Computed values

Compound; Symmetry; Theory; Result; expt.
CeNiV2O8; P-3m1; r2SCAN+U shifted to the HSE06 gap; "refractive index at long wavelengths 2.11; electronic permittivity 4.46; refractive index at 589 nm 2.20; birefringence at long wavelengths 0.145; birefringence at 589 nm 0.145; Abbe number 16"; -
SrMnAs2O8; C2/m, #12; r2SCAN+U shifted to the HSE06 gap; "refractive index at long wavelengths 1.94; electronic permittivity 3.76; refractive index at 589 nm 2.00; birefringence at long wavelengths 0.046; birefringence at 589 nm 0.054; Abbe number 19"; -
SnSrF6; P312, #149; r2SCAN shifted to the HSE06 gap; "refractive index at long wavelengths 1.40; electronic permittivity 1.96; refractive index at 589 nm 1.41; birefringence at long wavelengths 0.010; birefringence at 589 nm 0.010; Abbe number 93"; -
PaLi2Rb2Se4; C2/m, #12; r2SCAN+rVV10 shifted to the HSE06 gap; "refractive index at long wavelengths 2.09; electronic permittivity 4.38; refractive index at 589 nm 2.18; birefringence at long wavelengths 0.087; birefringence at 589 nm 0.105; onset of direct absorption at 1 per μm 2.67 eV"; -
Sr2SbH; P4/nmm; r2SCAN+rVV10 shifted to the HSE06 gap; "refractive index at long wavelengths 2.75; electronic permittivity 7.59; refractive index at 589 nm 3.26; birefringence at long wavelengths 0.013; birefringence at 589 nm 0.020; onset of direct absorption at 1 per μm 1.78 eV"; -
Nb2SrLi2O7; Cmcm, #63; r2SCAN shifted to the HSE06 gap; "refractive index at long wavelengths 2.11; electronic permittivity 4.46; refractive index at 589 nm 2.18; birefringence at long wavelengths 0.030; birefringence at 589 nm 0.020; Abbe number 22"; -
Cs2B12Br12; R-3; r2SCAN+rVV10 shifted to the HSE06 gap; "refractive index at long wavelengths 1.82; electronic permittivity 3.33; refractive index at 589 nm 1.86; birefringence at long wavelengths 0.002; birefringence at 589 nm 0.003; Abbe number 36"; -
C12H8Cl2CoN4; Fdd2, #43; r2SCAN+rVV10 shifted to the HSE06 gap; "refractive index at long wavelengths 1.78; electronic permittivity 3.17; refractive index at 589 nm 1.82; birefringence at long wavelengths 0.312; birefringence at 589 nm 0.342; Abbe number 26"; -
SnBi12O20; I23, #197; r2SCAN shifted to the HSE06 gap; "refractive index at long wavelengths 2.33; electronic permittivity 5.42; refractive index at 589 nm 2.43; Abbe number 18; onset of direct absorption at 1 per μm 3.98 eV; theoretical onset above band gap 0.47 eV"; -
CsPaO3; Pm-3m; r2SCAN shifted to the HSE06 gap; "refractive index at long wavelengths 2.02; electronic permittivity 4.07; refractive index at 589 nm 2.06; Abbe number 35; onset of direct absorption at 1 per μm 5.38 eV; theoretical onset above band gap 0.60 eV"; -
MnF2; Fm-3m, #225; r2SCAN+U shifted to the HSE06 gap; "refractive index at long wavelengths 1.55; electronic permittivity 2.39; refractive index at 589 nm 1.56; Abbe number 74; onset of direct absorption at 1 per μm 6.37 eV; theoretical onset above band gap 1.07 eV"; MnF2 (rutile, P42/mnm): refractive index = 1.476 (single crystal), electronic permittivity = 2.25 (single crystal, along c, infrared reflectivity)
HfTm2Cs2Te6; C2/m, #12; r2SCAN+rVV10 shifted to the HSE06 gap; "refractive index at long wavelengths 2.60; electronic permittivity 6.78; refractive index at 589 nm 3.23; birefringence at long wavelengths 0.267; birefringence at 589 nm 0.803; onset of direct absorption at 1 per μm 2.11 eV"; -
MnCaLiCl5; C2/c, #15; r2SCAN+U+rVV10 shifted to the HSE06 gap; "refractive index at long wavelengths 1.61; electronic permittivity 2.58; refractive index at 589 nm 1.63; birefringence at long wavelengths 0.028; birefringence at 589 nm 0.030; Abbe number 43"; -
CoMg14CuO16; Pmmm, #47; r2SCAN+U shifted to the HSE06 gap; "refractive index at long wavelengths 1.77; electronic permittivity 3.12; refractive index at 589 nm 1.82; birefringence at long wavelengths 0.144; birefringence at 589 nm 0.224; Abbe number 13"; -
C10H18Cl2N2O4Zn; C2/c; r2SCAN+rVV10 shifted to the HSE06 gap; "refractive index at long wavelengths 1.62; electronic permittivity 2.61; refractive index at 589 nm 1.63; birefringence at long wavelengths 0.062; birefringence at 589 nm 0.065; Abbe number 60"; -
AlWO4; C2/m; r2SCAN+U shifted to the HSE06 gap; "refractive index at long wavelengths 2.35; electronic permittivity 5.54; refractive index at 589 nm 2.49; birefringence at long wavelengths 0.489; birefringence at 589 nm 0.628; onset of direct absorption at 1 per μm 2.50 eV"; -